DFT results

DFT (PBEsol) run on InGaMgO4 (space group R3m), neutral Mg vacancy, 28-atom cell, from the pure elements finished: formation energy = 9.18 eV
DFT (PBEsol) run on GeSiO4 (space group Pmn21), (100) surface, 7.0 Å film finished: mean distance to the nearest neighbour = 1.762 Å, distance between the film's outermost nuclei = 6.127 Å, shortest distance between two atoms = 1.652 Å
DFT (PBEsol) run on Si3Ge2Sn (space group Cm, no. 8) finished: shear modulus (Hill average) = 47.86 GPa, Young's modulus (Hill average) = 118.0 GPa
revPBE+D3(BJ) run on trigonal Te (space group P3121, no. 152), (10-11) slab, 17.9 Å film finished: work function = 5.09 eV; vs measured: Te (A8, P3121): work function 4.76 eV (photoelectric)
DFT (r2SCAN) run on L12 Pt3Ni (space group Pm-3m), neutral Pt-on-Ni antisite, 32-atom cell (remark: doubtful) finished: net spin moment of the cell = 1.449 μB
PBEsol+D3(BJ) run on GaAl2As2P (space group P3m1, no. 156) finished: calculated smallest direct gap = 1.367 eV
vdW-DF-cx run on In2SeS (space group P-3m1), sheet, 1 layer (remark: doubtful) finished: electron affinity = 4.71 eV
DFT (PBEsol) run on KFe2As2 (space group I4/mmm, no. 139), (101) slab, 3.6 Å film finished: density of states within about 0.2 eV of the Fermi level = 0.621 states/eV per atom, spin polarisation near the Fermi level = -72.69 %
DFT (PBE) run on TiMoN (space group I-4m2, no. 119), (100) slab, 8.5 Å film finished: mean distance to the nearest neighbour = 2.051 Å, distance between the film's outermost nuclei = 6.895 Å, shortest distance between two atoms = 1.998 Å
DFT (PBEsol) run on In5As3Sb2 (space group R3m), (11-20) surface, 6.6 Å film finished: surface energy = 0.49 J/m2
PBE+D3(BJ) run on W2Se3S (space group Cm, no. 8) finished: volume = 19.3 Å³/atom
DFT (PBE) run on Pt2NiCuAl5 (space group P3m1, no. 156), (11-20) slab, 8.1 Å film finished: work function = 4.32 eV
DFT (PBEsol) run on Mn3Fe3Co2 (space group P-4m2), Ag substituting for Mn (next to 4 Fe and 4 Mn), 1 in 12 (remark: doubtful) finished: density of states within about 0.4 eV of the Fermi level = 1.043 states/eV per atom, spin polarisation near the Fermi level = 9.14 %, net spin moment of the cell = 57.99 μB, largest spin moment on one atom = 2.534 μB
DFT (PBEsol) run on MoP2 (space group C2/m, no. 12), (100) slab, 7.4 Å film finished: density of states within about 0.2 eV of the Fermi level = 0.446 states/eV per atom
DFT (PBE) run on SiGe3O8 (space group P3, no. 143) (remark: doubtful: the cell and its end members may not have kept one structure) finished: energy of mixing from SiO2 and GeO2 in the P6322 structure = 7.237 meV/atom
DFT (PBEsol) run on V2AlC MAX phase (space group P63/mmc, no. 194), substitutional Ga on the Al site, 1 in 8 finished: density of states within about 0.4 eV of the Fermi level = 0.545 states/eV per atom
PET-MAD-S 1.6 (machine-learned potential) run on alpha-PbF2 (space group Pnma) finished: volume = 16.1 Å³/atom; vs measured: volume 15.91 Å³/atom (diffraction)
DFT (PBEsol) run on CoB (space group Pnma, no. 62), substitutional Ni on the Co site, 1 in 16 finished: substitution energy = 0.26 eV
PET-OMat-S (machine-learned potential) run on NiCoB2 (space group P21/m, no. 11), (001) slab, 5.3 Å film finished: surface energy = 2.08 J/m2
DFT (PBEsol) run on wurtzite AlAs (space group P63mc, no. 186), (10-10) slab, 6.9 Å film finished: ionization energy = 5.43 eV; vs measured: AlAs (F-43m): ionisation energy 6 eV
DFT (PBE) run on L12 PtNi3 (space group Pm-3m, no. 221), (111) slab, 4.2 Å film finished: density of states within about 0.2 eV of the Fermi level = 1.795 states/eV per atom, spin polarisation near the Fermi level = -77.93 %, largest spin moment on one atom = 0.795 μB
HSE06@PBE run on HfZrO4, (010) slab, about 10 Å thick (on the ordered crystal's own axes), with Se for the outermost O finished: calculated band gap = 3.10 eV
DFT-LDA run on TiSnSSe3 (space group Cm, no. 8), two-dimensional crystal, 3 layers finished: cleavage energy = 0.27 J/m2
DFT (PBE) run on TaSe2 (space group P63/mmc), sheet, 3 layers (remark: doubtful: it includes the strain energy of another functional's geometry) finished: cleavage energy = -0.09 J/m2
DFT (PBE) run on LaYNb2O8 (space group C2, no. 5), neutral Nb interstitial, 24-atom cell finished: calculated widest gap near the Fermi level = 2.308 eV, calculated gap between filled and empty levels = 0.185 eV
DFT (PBE) run on ZrS2 (space group P21/c, no. 14), (010) slab, 12.7 Å film finished: ionization energy = 4.13 eV; vs measured: ZrS2 (P-3m1): ionisation energy 6.9 eV (single crystal, (001) face, photoemission threshold)
PBE+D3(BJ) run on beta-Si3N4 finished: calculated widest gap near the Fermi level = 4.212 eV, calculated gap between filled and empty levels = 4.212 eV; vs measured: Si3N4 (amorphous): band gap 5.0 eV (approximate value)
DFT (PBEsol) run on corundum-type Lu2S3, (0001) slab, 9.0 Å film finished: ionization energy = 7.03 eV
LDA (VWN) run on Ta2CuAl (space group Pmmm, no. 47) finished: density of states within about 0.2 eV of the Fermi level = 0.541 states/eV per atom, mean Fermi velocity = 3.816 10⁵ m/s
SCAN run on NaLiPt4 (space group F-43m, no. 216) (remark: doubtful) finished: density of states within about 0.4 eV of the Fermi level = 0.363 states/eV per atom
DFT (PBEsol) run on CdIn2SeS3 (space group P1, no. 1) finished: volume = 26.0 Å³/atom
DFT (PBE) run on C (space group Fd-3m), (111) surface, 6.2 Å film, hydrogen-capped finished: electron affinity = 0.94 eV